Computed values

AgCNS [Pnnm], +1.5% biaxial (001) strain at constant perpendicular cell length by HSE06 (remark: without LO-TO splitting) -> ω$_{max}$(Γ) 2257 cm⁻¹ [measured: unstrained AgCNS (C2/c): highest zone-centre phonon 2150 cm⁻¹ (powder, Raman)]
Au$_{2}$AsPO$_{8}$ [C2], [010] axis strained uniaxially by +2.4% by PBEsol (remark: without LO-TO splitting) -> ω$_{max}$(Γ) 1010 cm⁻¹
NiLaGe$_{2}$Si [I4mm] by LDA -> density of states within about 0.2 eV of the Fermi energy 0.252 states/eV per atom
PtS$_{2}$ [R$\bar{3}$m], (0001)-plane biaxial strain: -3.6% by HSE06+D3(BJ) -> computed E$_{gap}$ 1.58 eV [measured: unstrained PtS2 (P-3m1): band gap 0.95 eV (layer-type structure)]